crystal & space group & system & measured & functional & result \\
\hline
MoNi6Al & P4/mmm & neutral Mo vacancy, 32-atom cell, from the pure elements & - & r2SCAN meta-GGA & defect formation energy 0.91 eV \\
BaBi$_2$CaZn & Cmc2$_1$, #36 & Ge replacing Bi (Ge$_{\mathrm{Bi}}$) (8-fold site), substituted fraction x = 1/12 & - & SG4 & substitution energy 0.65 eV \\
Ca3Cu7ZnAg & R-3m & - & - & r2SCAN+rVV10 & density of states within about 0.4 eV of the Fermi level 0.432 states/eV per atom \\
MoNi2Si2 & P4/mbm & - & - & optB86b-vdW & density of states within about 0.4 eV of the Fermi level 0.263 states/eV per atom \\
Ti4CrPd3 & P4/mmm & (110) surface, 6.2 Å film & - & DFT (PBEsol) & mean distance to the nearest neighbour 2.596 Å; distance between the film's outermost nuclei 4.319 Å; shortest distance between two atoms 2.520 Å \\
PtCu3 & Pm-3m & - & - & SG4 & density of states within about 0.4 eV of the Fermi level 0.514 states/eV per atom \\
alpha-Ti & P6$_3$/mmc, #194 & - & volume 17.66 Å³/atom (diffraction) & DFT (PBEsol) & volume 16.7 Å³ per atom \\
CsCdInP2 & C2/m & - & - & MACE-MPA-0+D3(BJ) (machine-learned potential) & energy of formation -0.25 eV per atom \\
Sc3Ru2Pt & - & (101) film, about 12 Å thick ({310} on the underlying cubic axes), with Fe for the outermost Ru & - & DFT (PBEsol) & density of states within about 0.2 eV of the Fermi level 0.675 states/eV per atom; spin polarisation near the Fermi level -33.65 %; largest spin moment on one atom 2.702 μB \\
ClN$_5$S$_5$ & C2/c, #15 & P replacing N (P$_{\mathrm{N}}$) (site 1 of 3), substituted fraction x = 1/20 & - & DFT-LDA & computed widest gap near the Fermi level 1.323 eV; computed gap between filled and empty levels 1.323 eV \\
Tl2MnCl2Br4 & I4/mmm & - & - & HSE06 hybrid DFT & net moment 0.33 μB per atom \\
Sc2Pt8As & P4/mmm & neutral Sc vacancy, 33-atom cell & - & HSE06 hybrid DFT & density of states within about 0.4 eV of the Fermi level 0.465 states/eV per atom \\